When Sc₆Sn₂N (space group Fm3̄m) is calculated with SevenNet-0 (machine-learned potential), the volume is 20.1 Å³ per atom. We ran r²SCAN on TaRuNi₄ (space group F4̄3m) (remark: doubtful) and found that its formation energy is -0.19 eV per atom. When MoCo (space group P4/mmm) is calculated with AM05, the volume is 12.4 Å³ per atom. Experimentally, TeO2 (P212121) has a volume of 15.23 Å³/atom (diffraction). When gamma-TeO₂ (space group P2₁2₁2₁) is calculated with r²SCAN, the volume is 15.8 Å³ per atom.